{"compound": "orthorhombic ordered Ta0.25Nb0.75N", "space_group": "Imm2", "system": "(100)-oriented surface, 5.9 Å thick film", "method": "DFT (PBEsol)", "average nearest-neighbor distance ⟨d_NN⟩ [angstrom]": 2.060, "geometric slab thickness excluding atomic radii [angstrom]": 4.372, "minimum nearest-neighbour distance [angstrom]": 1.988}
{"compound": "rutile stannic oxide", "system": "(001)-oriented surface, 6.5 Å thick film", "method": "DFT (r2SCAN)", "IP [eV]": 7.23, "experimental value": "SnO2 (P42/mnm): ionisation energy 7.9 eV"}
{"compound": "rhombohedral Cd4ZnS3Se2", "space_group": "R3m", "method": "DFT (PBEsol)", "elastic tensor component C13 [GPa]": 42.54, "elastic tensor component C33 [GPa]": 101.0, "elastic tensor component C44 [GPa]": 15.41, "Poisson's ratio (Hill)": 0.362}
{"compound": "rhombohedral BaPbS2", "space_group": "R-3m", "system": "(11-20)-oriented surface, 8.7 Å thick film", "method": "rVV10", "conduction band minimum below the vacuum level [eV]": 2.22}
{"compound": "matlockite-type PbFBr", "system": "(100)-oriented surface, 4.1 Å thick film", "method": "DFT (PBEsol)", "average nearest-neighbor distance ⟨d_NN⟩ [angstrom]": 2.505, "geometric slab thickness excluding atomic radii [angstrom]": 2.849, "minimum nearest-neighbour distance [angstrom]": 2.286}
{"compound": "rhombohedral ordered Ge0.4Si0.6", "space_group": "R3m", "system": "B atom occupying a Si lattice site (B_{Si}) (site 5 of 6), x_B = 5.56%", "method": "DFT (LDA)", "calculated width of the largest electronic gap close to E_F [eV]": 0.427, "calculated E_gap (HOMO-LUMO) [eV]": 0.000}
{"compound": "Zn3SiGe2Cl18", "system": "2D form", "method": "HSE06@PBE", "calculated band-gap energy [eV]": 3.77}
{"compound": "tetragonal CuBS2", "space_group": "I-42d", "method": "MS2", "calculated width of the largest electronic gap close to E_F [eV]": 1.990, "calculated E_gap (HOMO-LUMO) [eV]": 1.990, "experimental value": "band gap 3.61 eV (powder, UV-Vis diffuse reflectance)"}